Computed values

vdW-DF3-opt2 gives Ga(OH)2F (P-1) an enthalpy of formation of -1.71 eV atom⁻¹.
r2SCAN+U predicts that LaBi8Fe7(BO3)16 (No. 2) has an enthalpy of formation of -2.20 eV atom⁻¹.
r²SCAN gives Ni3Te (I4/mmm) (remark: the magnetic order is undecided) a largest site-resolved magnetic moment of 1.06 Bohr magnetons, a net magnetization of 0.00 T, a magnitude of the spin polarisation P at the Fermi energy of 0.00 % and a ferromagnetic stabilization energy relative to the lowest competing magnetic order of -1 meV per magnetic atom.
r2SCANh predicts that Cu15Mg8GaSi8Se24S8 (P1) has a theoretical band gap with SOC of 1.92 eV, a crystal density of 4.39 g/cm³ and an E_compound − E_competing phases of 44 meV atom⁻¹.
r2SCAN+rVV10 predicts that Sr7Pb2Ta2N6 (No. 15) has a theoretical band gap of 0.00 eV.
r²SCAN gives BiB2AsO6 (No. 1) a net spin moment of 0.00 μ_B/atom.
r²SCAN gives BeCN2 (No. 57) an elongation of the Wulff shape of 1.15, a flatness of the Wulff construction of 19.15, a dominant facet family's share of the equilibrium crystal shape (ECS) area of 90 % and a sphericity of the equilibrium crystal shape of 0.30.
r²SCAN gives Cs6RhPd23Te12 (No. 8) an enthalpy of formation of -0.48 eV atom⁻¹.
HSE predicts that rock-salt barium monotelluride (No. 225) has an average volume per atom of 43.8 Å3/atom. Measurements on it find a volume of 42.62 Å³/atom (diffraction).
r2SCAN+rVV10 predicts that ordered AcAs0.25P0.75 (No. 221) has a net spin moment of 0.00 μ_B/atom.
r2SCAN+U predicts that SrMg11Ni24O36 (No. 65) has a net spin moment of 0.00 μ_B/atom.
r²SCAN predicts that MnCo4Ni5 (Cmmm) has an enthalpy of formation of -0.07 eV atom⁻¹.
r²SCAN predicts that ordered Hf0.5Ti0.5W2 (No. 216) has a G of 99 GPa and an E-modulus of 259 GPa.
HSE predicts that 4H-InAs (P63mc) has a theoretical band gap of 0.45 eV. Measurements on InAs (phase not stated) find a band gap of 0.36 eV (typical value).
DD-RSH-CAM with spin-orbit coupling predicts that HgScAlSiO6 (No. 5) has a theoretical minimum direct energy gap less the fundamental gap with the dielectric-dependent range-separated hybrid DD-RSH-CAM of 0.14 eV.
r2SCAN+U gives CuRhO2 (No. 194) a G of 46 GPa and an E-modulus of 127 GPa.